DFT results

HSE06 gives Ir4PdPt3 [I4/mmm, No. 139] (remark: without LO-TO splitting) a highest Γ-point phonon frequency of 229 cm⁻¹.
PBEsol predicts that wurtzite CdS [P63mc, No. 186] (remark: without LO-TO splitting) has a highest Γ-point phonon frequency of 295 cm⁻¹. As measured, CdS (F-43m) has a highest zone-centre phonon of 246 cm⁻¹ (film, 4.1 nm, 100 K, in situ resonant Raman).
HSE06+D3 gives InGa3Te3Se [P3m1, No. 156] (remark: without LO-TO splitting) a highest Γ-point phonon frequency of 289 cm⁻¹.
PET-MAD-S 1.6 (machine-learned potential) gives MgScPtAu [F-43m, No. 216] (remark: without LO-TO splitting) a highest Γ-point phonon frequency of 256 cm⁻¹.
HSE06 gives Pt2Si [P-62m, No. 189] (remark: without LO-TO splitting) a highest Γ-point phonon frequency of 390 cm⁻¹.
PBEsol predicts that Rb2SnMg2Te4 [C2/m, No. 12] (remark: without LO-TO splitting) has a highest Γ-point phonon frequency of 288 cm⁻¹.
r²SCAN gives Sr4N2HI [R-3m, No. 166] (remark: without LO-TO splitting) a highest Γ-point phonon frequency of 752 cm⁻¹.
r²SCAN gives CsLaSe2O8 [P-3m1, No. 164] (on the lattice of CsLaS2O8) (remark: without LO-TO splitting) a highest Γ-point phonon frequency of 988 cm⁻¹.
PBEsol gives In2Ga4PAs5 [Pmm2, No. 25] (-3.6% uniaxial strain along [001], other dimensions held) (remark: without LO-TO splitting) a highest Γ-point phonon frequency of 373 cm⁻¹.
r²SCAN gives Cd2Mg2SeTe3 [P3m1, No. 156] (+4.5% shear strain between [1-100] and [11-20]) (remark: without LO-TO splitting) a highest Γ-point phonon frequency of 274 cm⁻¹.
HSE06 predicts that Nb3Cu2 [I4/mmm] (remark: without LO-TO splitting) has a highest Γ-point phonon frequency of 257 cm⁻¹.
MEAM (force field) predicts that AlN (+1% uniaxial strain along [0001], other dimensions held) (remark: without LO-TO splitting) has a highest Γ-point phonon frequency of 789 cm⁻¹. Measurements on AlN (F-43m) find a highest zone-centre phonon of 646 cm⁻¹ (film, infrared spectroscopic ellipsometry).
MACE-MPA-0 (machine-learned potential) gives TaSiC2 [Pmn21, No. 31] (remark: without LO-TO splitting) a highest Γ-point phonon frequency of 552 cm⁻¹.
PBEsol gives TaAu5 [C2/m, No. 12] (remark: without LO-TO splitting) a highest Γ-point phonon frequency of 162 cm⁻¹.
rVV10 gives Ga2Al2Te3Se3 [Cm, No. 8] (on the lattice of Ga2Al2Te3S3) (remark: without LO-TO splitting) a highest Γ-point phonon frequency of 305 cm⁻¹.
HSEsol predicts that double perovskite Ba2CdWO6 (remark: without LO-TO splitting) has a highest Γ-point phonon frequency of 882 cm⁻¹. As measured, Ba2CdWO6 (Fm-3m) has a highest zone-centre phonon of 845 cm⁻¹ (powder, Raman).
r²SCAN predicts that In2Ga2AsP2Sb [P2] (+2% biaxial strain in the (100) plane, other dimensions held) (remark: without LO-TO splitting) has a highest Γ-point phonon frequency of 297 cm⁻¹.
rev-vdW-DF2 predicts that r-BN [R3m, No. 160] (-1.5% uniaxial strain along [11-20]) (remark: without LO-TO splitting) has a highest Γ-point phonon frequency of 1384 cm⁻¹. As measured, unstrained BN (rhombohedral, ABC stacking, R3m) has a highest zone-centre phonon of 1366 cm⁻¹ (powder, Raman spectroscopy).
HSE06 predicts that HfMnCuRh [F-43m, No. 216] (remark: without LO-TO splitting) has a highest Γ-point phonon frequency of 201 cm⁻¹.
PET-OMat-S (machine-learned potential) gives SnGe4 [Imma, No. 74] (-1.2% biaxial strain in the (100) plane) (remark: without LO-TO splitting) a highest Γ-point phonon frequency of 265 cm⁻¹.
MACE-MPA-0+D3(BJ) (machine-learned potential) predicts that Au2Al2S3Se [C2, No. 5] (remark: without LO-TO splitting) has a highest Γ-point phonon frequency of 416 cm⁻¹.
r²SCAN predicts that PbSnSSe [R-3m] (-1% biaxial strain in the (0001) plane) (remark: without LO-TO splitting) has a highest Γ-point phonon frequency of 228 cm⁻¹.
MACE-MPA-0 (machine-learned potential) gives GeO2 [I41/amd, No. 141] (remark: without LO-TO splitting) a highest Γ-point phonon frequency of 746 cm⁻¹. In the lab, GeO2 (rutile, P42/mnm) shows a highest zone-centre phonon of 870 cm⁻¹ (single crystal, nonpolarized backscattering Raman).
PBEsol gives Bi2WO6 [Aea2] (at 2 GPa) (remark: without LO-TO splitting) a highest Γ-point phonon frequency of 986 cm⁻¹. In experiments on Bi2WO6 (orthorhombic Aurivillius, Pca21) at ambient pressure, the highest zone-centre phonon is 816 cm⁻¹ (powder, 300 K, Raman).